Computed values

Within EAM (force field), intermetallic CoTa₂ in Fm3̄m, No. 225 (remark: without LO-TO splitting) is found to have a top zone-centre optical mode of 252 1/cm. Within MACE-MPA-0 (machine-learned potential), ruthenium tungsten chromium nitride (RuWCrN₃) in P3m1, No. 156 (remark: without LO-TO splitting) is found to have a top zone-centre optical mode of 570 1/cm. Within PBEsol, Mg2SnS3 in P-3m1 (remark: without LO-TO splitting) is found to have a top zone-centre optical mode of 343 1/cm. Within PBEsol, Pb₂SeTe in P4mm, No. 99 (-0.5% [001] uniaxial strain) (remark: without LO-TO splitting) is found to have a top zone-centre optical mode of 97 1/cm. ZnHgS2 in P-4m2 (+1.5% uniaxial strain along [100]) was studied in Stillinger-Weber (force field) (remark: without LO-TO splitting), where its top zone-centre optical mode equals 439 1/cm. Within Stillinger-Weber (force field), Hg6SSe2Te3 in P3m1 (remark: without LO-TO splitting) is found to have a top zone-centre optical mode of 321 1/cm. Within PET-OMAD-S (machine-learned potential), bismuth telluride (BiTe) in Fm3̄m, No. 225 (+0.5% biaxial strain parallel to (110)) (remark: without LO-TO splitting) is found to have a top zone-centre optical mode of 110 1/cm. Experimentally, BiTe (P-3m1) has a highest zone-centre phonon of 128 cm⁻¹ (film, Raman at room temperature). Within PBE, yttrium scandium indium nitride (YScInN₃) in P3m1, No. 156 (remark: without LO-TO splitting) is found to have a top zone-centre optical mode of 573 1/cm. hcp Al in P63/mmc (+4.5% shear strain between [1-100] and [11-20]) was studied in r²SCAN (remark: without LO-TO splitting), where its top zone-centre optical mode equals 340 1/cm. barium strontium ruthenium oxide (BaSrRu₂O₆) in Fm3̄m, No. 225 was studied in MACE-MPA-0 (machine-learned potential) (remark: without LO-TO splitting), where its top zone-centre optical mode equals 609 1/cm. Within PBE, scandium ruthenium germanide (ScRuGe₂) in Fm3̄m, No. 225 (remark: without LO-TO splitting) is found to have a top zone-centre optical mode of 228 1/cm. Cd₂Be₂S₃Te in P3m1, No. 156 was studied in PBE (remark: without LO-TO splitting), where its top zone-centre optical mode equals 597 1/cm. Within PBEsol+D3(BJ), sodium lithium fluoride (Na₂LiF₃) in P3̄m1, No. 164 (+1% biaxial strain parallel to (0001)) (remark: without LO-TO splitting) is found to have a top zone-centre optical mode of 528 1/cm. Within SevenNet-l3i5 (machine-learned potential), yttrium gallium aluminum oxide (Y₃GaAl₄O₁₂) in R3, No. 146 (remark: without LO-TO splitting) is found to have a top zone-centre optical mode of 746 1/cm. gamma-AlH₃ (+2% [100] uniaxial strain, lateral dimensions fixed) was studied in PBEsol (remark: without LO-TO splitting), where its top zone-centre optical mode equals 1952 1/cm. Within PBE, scandium aluminum nitride (ScAlN₂) in R3̄m, No. 166 (remark: without LO-TO splitting) is found to have a top zone-centre optical mode of 669 1/cm. YTlO3 in R32 was studied in SevenNet-0 (machine-learned potential) (remark: without LO-TO splitting), where its top zone-centre optical mode equals 519 1/cm. Within CHGNet 0.3.0 (machine-learned potential), SnGeO₄ in Cmmm, No. 65 (+0.5% [100] uniaxial strain) (remark: without LO-TO splitting) is found to have a top zone-centre optical mode of 723 1/cm. antifluorite Rb₂S in Fm3̄m, No. 225 was studied in PET-MAD-S 1.6 (machine-learned potential) (remark: without LO-TO splitting), where its top zone-centre optical mode equals 147 1/cm. Within PBE+D3(BJ), Nb₂SeTe₃ in P3m1, No. 156 (remark: without LO-TO splitting) is found to have a top zone-centre optical mode of 270 1/cm. GeTiO₃ in R3̄, No. 148 was studied in rev-vdW-DF2 (remark: without LO-TO splitting), where its top zone-centre optical mode equals 663 1/cm. AgBaLaTeO₆ in F4̄3m, No. 216 was studied in PBE (remark: without LO-TO splitting), where its top zone-centre optical mode equals 632 1/cm. Within PBEsol, indium gallium aluminum phosphide (InGa₂AlP₄) in P4̄m2, No. 115 (+4.5% [001] uniaxial strain, lateral dimensions fixed) (remark: without LO-TO splitting) is found to have a top zone-centre optical mode of 422 1/cm. InGa₃Te₂Se₂ in P3m1, No. 156 (+1% [0001] uniaxial strain) was studied in PBE+D3(BJ) (remark: without LO-TO splitting), where its top zone-centre optical mode equals 281 1/cm.